DFT results

Formula	Symmetry	Case	expt.	Theory	Remark	Result
ordered Ge0.5Si0.5O2	I4_1md, No. 109	-	-	HSE06@PBE	-	calculated smallest direct gap 5.316 eV
ordered YGaAl0.5In0.5N3	P1, No. 1	-0.8% biaxial strain in the (001) plane	-	PBE	-	calculated band gap 2.16 eV
Ba3TaTi2O9	Cmmm	-1% uniaxial strain along [001]	-	SevenNet-l3i5 (machine-learned potential)	-	energy relative to the unstrained cell 0.981 meV/atom; uniaxial stress, positive in tension -2.332 GPa
In3Al4As3Sb4	R3m	-	-	PBE0	-	calculated smallest direct gap 0.681 eV
ordered W0.25Mo0.75S2	Imm2, No. 44	+1% biaxial strain in the (010) plane	-	PET-OMat-S+D3(BJ) (machine-learned potential)	-	energy relative to the unstrained cell 2.994 meV/atom; mean in-plane stress, positive in tension 2.641 GPa
cubic barium dichloride	-	-1.5% uniaxial strain along [001]	unstrained BaCl2 (Fm-3m): volume = 32.95 Å³/atom (diffraction)	PBE	-	volume 33.1 Å³ per atom
wurtzite cadmium(II) sulfide	P6_3mc, No. 186	+2% biaxial strain in the (0001) plane	-	Stillinger-Weber (force field)	-	energy relative to the unstrained cell 8.309 meV/atom; mean in-plane stress, positive in tension 2.605 GPa
LiNbO3	C2/m	-	-	PBEsol	-	shortest distance from Nb to another atom 1.943 Å
ordered Ge0.25Si0.75	P3m1, No. 156	+2% biaxial strain in the (10-10) plane	-	GW (G0W0@PBE)	-	calculated smallest direct gap 1.169 eV
Pt3PdGeSi3	Pm, No. 6	at 5 GPa	-	revPBE	-	density of states within about 0.2 eV of the Fermi level 0.242 states/eV per atom
RhPt	R-3m, No. 166	-3% biaxial strain in the (10-10) plane	-	PBE	-	density of states within about 0.2 eV of the Fermi level 1.649 states/eV per atom; mean Fermi velocity 4.256 10⁵ m/s; energy relative to the unstrained cell 35.31 meV/atom; mean in-plane stress, positive in tension -13.36 GPa
ZnSnPAs	I2_12_12_1, No. 24	-	-	PBE	-	formation energy -0.19 eV per atom
Ga3N2P	P3m1, No. 156	-1% biaxial strain in the (0001) plane	-	PBEsol	-	lattice constant a 3.352 Å; lattice constant c 16.95 Å; density 5.397 g/cm³; mean distance to the nearest neighbour 2.027 Å; shortest distance from N to its first shell of neighbours 1.943 Å; longest distance from N to its first shell of neighbours 2.021 Å
hafnium trisulphide	-	sheet	-	HSEsol	-	calculated smallest direct gap 1.902 eV
KLiBi2O6	R3	-	-	MACE-MPA-0 (machine-learned potential)	without LO-TO splitting	highest zone-center phonon 641 cm⁻¹
ordered In0.75Ga0.25As	P-43m, No. 215	-0.8% uniaxial strain along [111]	-	vdW-DF-cx	-	volume 27.6 Å³ per atom
Ni2Cu3Al3	P-6m2, No. 187	on the lattice of Pt2Cu3Al3	-	PBE	-	mean distance to the nearest neighbour 2.492 Å; mean distance from the Ni site to its 11 nearest neighbours 2.655 Å
BC8 germanium	-	-	Ge (Fd-3m): shear modulus = 54.8 GPa, Young's modulus = 128 GPa, transverse speed of sound = 3.18 km/s (298 K, quasi-isotropic); Ge (phase not stated): Debye temperature = 374 K (listed as high-temperature value)	PBEsol	-	density of states within about 0.2 eV of the Fermi level 0.190 states/eV per atom; shear modulus (Hill average) 38.75 GPa; Young's modulus (Hill average) 96.55 GPa; energy relative to the diamond structure 112.8 meV/atom; transverse speed of sound in a polycrystal 2.631 km/s; elastic Debye temperature 312.4 K
M-type LuTaO4	C2/c	-	-	PBE	-	bulk modulus 155 GPa
TaIrO4	Cmmm	-	-	PBE	-	bulk modulus 250 GPa
CdSbSnI	Pmmn	at 2 GPa	-	LDA	-	density of states within about 0.2 eV of the Fermi level 0.368 states/eV per atom
Sr2SBr2	Ibam, No. 72	on the lattice of Sr2SI2	-	PBE	-	calculated smallest direct gap 2.713 eV
Sn2Zr3CGe4	Imm2, No. 44	-	-	PET-OMAD-S (machine-learned potential)	-	formation energy 0.29 eV per atom
Cd5ZnO6	P-3m1, No. 164	-	-	PBEsol	-	volume 12.5 Å³ per atom
magnesium germanium diarsenide	I-42d, No. 122	-	-	r²SCAN	-	shear modulus (Hill average) 29.48 GPa; Young's modulus (Hill average) 76.03 GPa; elastic constant C11 92.65 GPa; elastic constant C12 44.28 GPa; elastic constant C13 48.78 GPa
Hf3TiSSe7	-	sheet, +4% biaxial strain in its plane	-	PBE	-	electron affinity 5.48 eV
ScAuGe	P6_3mc, No. 186	-	-	LAK	doubtful	density of states within about 0.2 eV of the Fermi level 0.132 states/eV per atom
Hg6S2SeTe3	Cm	+1% biaxial strain in the (001) plane	-	LDA	-	lattice constant a 16.33 Å; lattice constant b 4.419 Å; lattice constant c 10.29 Å; density 8.041 g/cm³; mean distance to the nearest neighbour 2.623 Å; shortest distance from Se to its first shell of neighbours 2.637 Å
carbon	Fd-3m, No. 227	-	volume = 5.67 Å³/atom (diffraction)	LDA	-	volume 5.5 Å³ per atom
zinc-blende SiGe	F-43m	-	-	revTPSS	-	calculated smallest direct gap 1.783 eV
Si2CGe	P3m1, No. 156	-1.5% uniaxial strain along [0001]	-	GFN1-xTB (tight binding)	-	calculated band gap 0.00 eV
iron thiogermanate	Fd-3m, No. 227	-	-	PBEsol	-	density of states within about 0.4 eV of the Fermi level 0.541 states/eV per atom